Simulation summary

CoSbS3 (C2/m) / r2SCAN+rVV10 / volume per atom 20 Å³/atom
In3Ag2Co2Sb3 (P3m1), under 8 GPa / HSE06 / volume per atom 19 Å³/atom
Pt2In (P63/mmc), -2% biaxial strain in the (0001) plane / HSE06 / volume per atom 16 Å³/atom
Ba2SrSn2O7 (I4/mmm) / r²SCAN / volume per atom 15 Å³/atom
Ni2Ag2In5Bi (P3m1), at 1.5 GPa / PET-OMat-S (machine-learned potential) / volume per atom 21 Å³/atom
URhAl (P-62m) / r²SCAN / volume per atom 19 Å³/atom; vs observed: volume = 18.79 Å³/atom (diffraction)
Ir2VAl (Fm-3m) / r²SCAN / volume per atom 14 Å³/atom
NiCu3Al3 (R3m) / vdW-DF2 / volume per atom 14 Å³/atom
ScCo2 (Fd-3m) / optB86b-vdW (remark: doubtful) / volume per atom 13 Å³/atom; vs observed: volume = 13.63 Å³/atom (diffraction)
Ta6W (C2/m), (010) plane strained biaxially by +4.5% / r²SCAN / volume per atom 18 Å³/atom
Ga7P2As2Sb3 (R3m) / GGA-PBEsol / volume per atom 24 Å³/atom
W3Co2Al3 (P-62m) / PET-OMat-S (machine-learned potential) / volume per atom 15 Å³/atom
rocksalt CdTe, (110) plane strained biaxially by -0.75% / r²SCAN / volume per atom 28 Å³/atom; vs observed: unstrained CdTe (F-43m): volume = 34.01 Å³/atom (diffraction)
LiBaYICl5 (P1) / r²SCAN / volume per atom 31 Å³/atom
ScPt5In2 (I4/mmm), -1.5% biaxial strain in the (001) plane / GGA-PBEsol / volume per atom 16 Å³/atom
V3PtB4 (Pmmm), (001) plane strained biaxially by -1.5% / PET-OMAD-S (machine-learned potential) / volume per atom 9 Å³/atom
Ta5W2 (I4/mmm) / GGA-PBEsol / volume per atom 17 Å³/atom
CaTiN2 (Pmmn) / PET-OMat-S (machine-learned potential) / volume per atom 14 Å³/atom; vs observed: volume = 13.41 Å³/atom (293 K, diffraction)
OsSnPb (Ima2) / HSE06 / volume per atom 20 Å³/atom
P4SeO7 (P-1) / rev-vdW-DF2 / volume per atom 16 Å³/atom
TiPt3Zn2 (P4/mmm) / GGA-PBEsol / volume per atom 14 Å³/atom
CdBe3Se2Te2 (R3m) / MACE-MPA-0 (machine-learned potential) / volume per atom 23 Å³/atom
MoOs3 (Pmmn), (100) plane strained biaxially by -0.75% / r2SCAN+SOC / volume per atom 14 Å³/atom
V6AgSe8 (R-3) / LDA / volume per atom 18 Å³/atom
CuFeBr2I2 (P1), +1% biaxial strain in the (010) plane / PET-OMat-S (machine-learned potential) / volume per atom 36 Å³/atom
SrMg2Cd2 (I4/mmm) / GGA-PBEsol / volume per atom 27 Å³/atom
Ag2ZnAsSeS3 (P1) / r²SCAN / volume per atom 23 Å³/atom
Hf5TiRh8In2 (P2/m) / GGA-PBEsol / volume per atom 17 Å³/atom
CsTlF2 (Amm2) / GGA-PBEsol / volume per atom 25 Å³/atom
Cs3NbO2S2 (Imm2) / PET-MAD-S 1.6 (machine-learned potential) (remark: doubtful: it relaxed to a cell whose proportions differ from the given one's by over 8%) / volume per atom 34 Å³/atom
C7H9NO6S (P-1), under 1.5 GPa / r2SCAN+D3(BJ) / volume per atom 9 Å³/atom; vs observed: C7H9NO6S (P-1) at ambient pressure: volume = 9.66 Å³/atom (293 K, diffraction)
Sc6Ru3Ir2 (Immm) / LDA / volume per atom 17 Å³/atom